Task: estimate the r²SCAN result for Cd2InGe2N5 (C2221).
Answer: magnetic moment per atom 0.00 Bohr magnetons per atom

Q: What does r²SCAN give for Ta$_3$GaC (Pm$\bar{3}$m) (no spin)?
A: The calculated band gap is 0.00 eV.

Q: What does r²SCAN give for rubidium aluminum tungstate (RbAlW$_2$O$_8$) (P2)?
A: The mass density is 5.23 g/cm³ and the atomization energy per atom is 5.98 eV per atom.

Q: What does r²SCAN give for Chevrel-phase YMo6S8 (R-3)?
A: The mass density is 5.60 g/cm³, the energy above the convex hull of competing phases is -29 meV/atom, the atomization energy per atom is 5.17 eV per atom and the N(E$_F$) is 0.37 per eV per atom.

Q: What does r²SCAN give for La$_4$NpN$_5$ (I4/mmm) (remark: the magnetic order is undecided)?
A: The maximum atomic magnetic moment μ$_{max}$ is 2.66 μ_B, the saturation magnetisation μ_0M_s is 0.20 T, the magnitude of the spin polarization at the Fermi level is 42 % and the energy gain of the FM state over the most stable alternative spin configuration is 0.0 meV per magnetic atom.

Q: What does r2SCAN+U give for Cs$_2$NaVF$_6$ (R$\bar{3}$m)?
A: The ΔE$_f$ is -3.18 eV per atom.

Task: estimate the r2SCAN+rVV10 result for RbNaO (P4/nmm).
Answer: average volume per atom 17.4 Å³/atom

Task: estimate the r2SCAN+rVV10 result for Cs$_2$BaCl$_4$ (Pnma).
Answer: ΔE$_f$ -2.55 eV per atom

Q: What does r2SCAN+rVV10 give for RbFe$_2$Te$_3$ (Cmcm)?
A: The maximum atomic magnetic moment μ$_{max}$ is 3.20 μ_B, the saturation magnetisation μ_0M_s is 0.00 T and the energy gain of the FM state over the most stable alternative spin configuration is -315 meV per magnetic atom.

Q: What does GGA-PBE give for EuCrReB6 (Imm2)?
A: The modulus of elasticity in shear is 166 GPa and the Young's modulus (Y) is 402 GPa.

Task: estimate the r²SCAN result for Fe$_4$RhP (P$\bar{3}$m1).
Answer: ΔE$_f$ -0.15 eV per atom

Task: estimate the r²SCAN result for scheelite-type hafnium silicate.
Answer: average volume per atom 9.7 Å³/atom
Experiment gives HfSiO4 (I41/amd) a volume of 10.73 Å³/atom (diffraction).